DFT results

Formula, Space group, System, Theory, Remark, Result, expt.
Sr2VN3, C2/c, "(001)-oriented surface, 6.1 Å slab", HSE06, -, ionisation energy 4.2 eV, -
ordered Hf0.25Ti0.75N, I4/mmm, "neutral N vacancy (next to 2 Hf and 4 Ti), 32-site supercell", r2SCAN, -, density of states within about 0.4 eV of the Fermi energy 0.422 states/eV per atom, -
La6CSb2, Fm-3m, "(111)-oriented surface, 17.3 Å slab", mBEEF, -, density of states within about 0.2 eV of the Fermi energy 1.207 states/eV per atom, -
TiW4, I4/m, -, r2SCAN, -, formation energy per atom -0.1 eV/atom, -
CaMn2NAs, Cmcm, "neutral As vacancy, vs. pure elements, 30 atoms/cell", r2SCAN+rVV10, doubtful: it includes the strain energy of another functional's geometry, defect formation energy 3.5 eV, -
Y3PtAu2In3, P-62m, -, MACE-MPA-0 (machine-learned potential), -, shear modulus (VRH average) 35.41 GPa; VRH Young's modulus 94.06 GPa; stiffness matrix element C11 145.8 GPa; stiffness matrix element C12 66.25 GPa; stiffness matrix element C13 80.01 GPa; stiffness matrix element C33 94.77 GPa, -
Hf3Co2Cu, P4/mmm, "Cd atom occupying a Cu lattice site, 1/4 substitution", PBEsol+DMFT, -, largest local d moment surviving at long times in the paramagnet 0.513 μ_B; maximum instantaneous local moment of a d shell 1.505 μ_B, -
Pb2CdSe3, P-3m1, "(10-10)-oriented surface, 3.6 Å slab", HSE06, -, EA 3.6 eV, -
SnPbGe4Si10, Amm2, -, PBEsol, doubtful, effective mass of electrons 0.18 m_e, -
BaSr2O, Fd-3m, "K atom occupying a Sr lattice site, 1/16 substitution", MS-PBEl, "doubtful: the moment doesn't fit the electron count, so bands are partly filled on this k-mesh", total spin magnetic moment of the cell 7.75 μ_B; highest spin magnetic moment among all atomic sites 0.067 μ_B, -
BaAu2InSn, -, "film, in (100) orientation,, roughly 9 angstroms thick", BEEF-vdW, doubtful, density of states within about 0.2 eV of the Fermi energy 0.482 states/eV per atom, -
lutetium disilicate, P2_1/c, "neutral He interstitial defect, 44-site supercell", HSE06, -, theoretical largest E_g near the Fermi energy 6.792 eV; theoretical HOMO-LUMO gap 6.792 eV, "undoped Lu2Si2O7 (C2/m): optical gap 7.15 eV (10 K, exciton peak in synchrotron VUV luminescence excitation)"
Zr3Au3Cu2, P-62m, "Sc atom occupying a Zr lattice site, 1/9 substitution", rev-vdW-DF2, -, density of states within about 0.4 eV of the Fermi energy 0.874 states/eV per atom, -
Tl3FeCl5, Fmmm, "Mn atom occupying a Tl lattice site (9-fold site), 1/12 substitution", HSE12s, -, theoretical HOMO-LUMO gap 0.780 eV; total spin magnetic moment of the cell 20 μ_B; highest spin magnetic moment among all atomic sites 4.475 μ_B, -
Cd2AlGaAs2S2, Pm, -, HSE06, -, density ρ 4.630 g cm⁻³; mean NN distance 2.412 angstrom; average distance from Ga to its 4 nearest neighbors 2.435 angstrom; average distance from Al to its 4 nearest neighbors 2.422 angstrom, -
ThZr2O6, C2/m, -, r2SCAN+D3(BJ)-ATM, doubtful: it includes the strain energy of another functional's geometry, formation energy per atom -3.8 eV/atom, -
silver bismuth ditelluride, R-3m, -, PBEsol, -, density of states within about 0.4 eV of the Fermi energy 0.239 states/eV per atom, -
YNi2CuGa4, R-3m, "(11-20)-oriented surface, 10.1 Å slab", r2SCAN, -, density of states within about 0.2 eV of the Fermi energy 0.426 states/eV per atom, -
Al3PAs2, C2, -, PBEsol, without LO-TO splitting, highest phonon wavenumber at q = 0 (without LO–TO splitting) 410 1/cm, -
Nb2Mn3Ge, R-3m, "neutral Ge vacancy, 24-site supercell", HSEsol, -, density of states within about 0.4 eV of the Fermi energy 0.717 states/eV per atom; spin polarisation near the Fermi level 10.07 %; highest spin magnetic moment among all atomic sites 3.769 μ_B, -
HfV2SnS8, Pm, -, rVV10, -, volume per atom 21 Å3/atom, -
Hf4Ta3C7, C2/m, -, LDA+SOC, -, density of states within about 0.4 eV of the Fermi energy 0.260 states/eV per atom, -
Ti6GeSi2, P-62m, "(10-10)-oriented surface, 11.9 Å slab", SG4, doubtful: it includes the strain energy of another functional's geometry, E_surf 2.6 J m⁻², -
ordered Zn0.75Hg0.25Se, Cm, -, HSE06, -, effective mass of electrons 0.11 m_e, -